Calculated properties

hexagonal ReB₂; DFT-HSE06; bulk elastic modulus 370 GPa [observed: bulk modulus 317 GPa (polycrystal, 300 K, resonant ultrasound spectroscopy)]
orthorhombic KCN (Pmmn, No. 59); optB88-vdW; bulk elastic modulus 19 GPa [observed: KCN (cubic, Fm-3m): bulk modulus 14.3 GPa (single crystal, 298 K, derived from single-crystal elastic constants)]